DFT results

TiN by rev-vdW-DF2 (remark: without LO-TO splitting) => maximum zone-center phonon frequency (no LO-TO splitting) 526 cm^-1
cubic BaCl₂ [Fm3̄m] by HSE06 => theoretical direct band gap 6.929 eV
cubic ordered Ga₀.₂₅Al₀.₇₅As [P4̄3m] by LDA => me* 0.14 m₀
zinc-blende ZnS [F-43m], +3% biaxial strain in the (001) plane by LDA => me* 0.16 m₀ [experiment: unstrained ZnS (zincblende, F-43m): electron mass 0.3 m_e (298 K)]
cubic BN, -2% biaxial strain parallel to (110) by PBE => mean atomic volume 5.8 Å³/atom [experiment: unstrained BN (F-43m): volume 5.91 Å³/atom (diffraction)]
CsCl-type LiI by PBEsol => total energy with respect to the NaCl-type structure 273.3 meV per atom
Zr2CN [P-3m1] by LDA => mean atomic volume 12.0 Å³/atom
Al, -1% [001] uniaxial strain by vdW-DF => N(E) within ~0.2 eV of EF 0.418 states/eV per atom, average band velocity magnitude at EF 14.42 10⁵ m/s, Drude plasma energy ħω_p averaged over directions 12.44 eV, basal-plane Drude plasma energy ħω_p 12.48 eV, intraband plasma frequency ωp (E ∥ c) 12.35 eV, ρ0λ averaged over transport directions 5.091 10⁻¹⁶ Ω m² [experiment: unstrained Al (Fm-3m): plasma energy 15 eV, plasma energy 14.76 eV (Drude fit to measurements, epsilon infinity taken as 1), plasma energy 15.2 eV (from fit of measured dielectric function to free-electron model, optical), product of resistivity and mean free path 7.6 10⁻¹⁶ Ω m² (single crystal, by Fuchs' model, residual resistivity against thickness)]
orthorhombic ordered Sn₀.₅Ge₀.₅O₂ [Cmmm] by SevenNet-0 (machine-learned potential) => mean atomic volume 11.1 Å³/atom
3C-SiC, -2% [001] uniaxial strain by PBEsol (remark: without LO-TO splitting) => maximum zone-center phonon frequency (no LO-TO splitting) 797 cm^-1 [experiment: unstrained SiC (3C (zinc blende), F-43m): highest zone-centre phonon 797.5 cm⁻¹ (292 K, FTIR reflectance)]
tetragonal Tl₂CdCl₄ [I4/mmm] by HSE06@PBE => theoretical direct band gap 3.985 eV
trigonal Ti₂NbCN₂ [P3m1] by r2SCAN => single-crystal elastic constant C33 516.7 GPa, single-crystal elastic constant C44 212.2 GPa, ν (Hill average) 0.229, longitudinal sound speed in the polycrystalline material 9.396 km/s, polycrystalline transverse sound velocity 5.568 km/s, θD from elastic constants 849.0 K
tetragonal NbCu₂Ir [P4/mmm] by LDA => heat of formation -0.02 eV/atom
cubic Ti₃NbN₄ [Pm3̄m] by PBEsol => compression modulus 310 GPa
cubic TaWVRu [F4̄3m] by PBEsol => mass per unit volume 14.49 g/cm^3, nearest-neighbor distance averaged over all atoms 2.679 Å, unit cell dimension a 6.187 Å, ⟨dNN⟩ (V site, 8-fold coordination) 2.679 Å
AuGa2 [Fm-3m] by PBEsol => mean atomic volume 18.8 Å³/atom [experiment: volume 18.57 Å³/atom (diffraction)]
hexagonal Li₂Sn [P6₃/mmc] by PBE => mean atomic volume 18.8 Å³/atom
AlAs, -2.4% biaxial strain parallel to (110) by PBE+D4 (remark: doubtful: the result may have an error that comes from the set-up or the analysis) => me* 0.33 m₀ [experiment: unstrained AlAs (zinc blende, F-43m): electron mass 0.71 m_e (density-of-states)]
trigonal GaBP₂ [P3m1], under 1.5 GPa by PET-MAD-S 1.6 (machine-learned potential) => mean atomic volume 15.5 Å³/atom
In [I4/mmm], +2.4% uniaxial strain along [100], other dimensions held by LDA => N(E) within ~0.2 eV of EF 0.438 states/eV per atom, average band velocity magnitude at EF 15.15 10⁵ m/s, Drude plasma energy ħω_p averaged over directions 10.77 eV, ρ0λ averaged over transport directions 6.914 10⁻¹⁶ Ω m² [experiment: unstrained In (I4/mmm): plasma energy 10.9 eV (unrestricted Drude plus two-Lorentz fit)]
zinc-blende BeSe [F4̄3m], under 5 GPa by HSE06 => theoretical energy band gap 3.35 eV [experiment: BeSe (F-43m) at ambient pressure: band gap 4.0 eV]
tetragonal LiPN₂ [I4̄2d], under 20 GPa by r2SCAN => mean atomic volume 8.3 Å³/atom [experiment: LiPN2 (I-42d) at ambient pressure: volume 9.31 Å³/atom (diffraction)]
cubic YAl₂ [Fd3̄m] by PBE => mean atomic volume 20.3 Å³/atom
hexagonal IrSn [P6₃/mmc], using the AuSn cell parameters by PBEsol => theoretical energy band gap 0.00 eV
cubic C [Fd3̄m] by PBE0 => theoretical energy band gap 6.09 eV [experiment: band gap 5.47 eV (diamond)]
trigonal NbAlN₂ [P3m1], using the WAlN₂ cell parameters by PBE => N(E) within ~0.2 eV of EF 0.508 states/eV per atom, average band velocity magnitude at EF 2.387 10⁵ m/s
trigonal CoAgAl₃ [P3m1] by r2SCAN => heat of formation -0.24 eV/atom
tetragonal B₂NP [I4̄2d], +0.5% biaxial strain parallel to (110) by vdW-DF-C09 => hole effective mass (harmonic mean over directions) 0.719 m₀
NaMgAs [P4/nmm], +1% biaxial strain in the (001) plane by PET-OMat-S (machine-learned potential) => elastic strain energy 0.946 meV per atom, mean in-plane stress σ∥ (positive = tensile) 0.635 GPa
HfWN [P3m1] by PBEsol => ρ0λ averaged over transport directions 13.15 10⁻¹⁶ Ω m², bulk resistivity × MFP, basal plane 13.51 10⁻¹⁶ Ω m², ρ0λ along c 12.48 10⁻¹⁶ Ω m², ν (Hill average) 0.276, longitudinal sound speed in the polycrystalline material 5.359 km/s, polycrystalline transverse sound velocity 2.979 km/s
InAlN2 [R3m], on the lattice of GaAlN2 by HSE06@PBE => theoretical direct band gap 2.569 eV [experiment: Al0.5In0.5N (alloy, wurtzite, P63mc): optical gap 2.56 eV (film, sputtered on sapphire, degenerate n-type 10^20-10^21 cm-3, Burstein-Moss shifted)]
HfSiC2 [R3m], -2% uniaxial strain along [0001] by PBEsol => elastic strain energy 5.407 meV per atom, axial stress under uniaxial loading (tensile positive) -6.422 GPa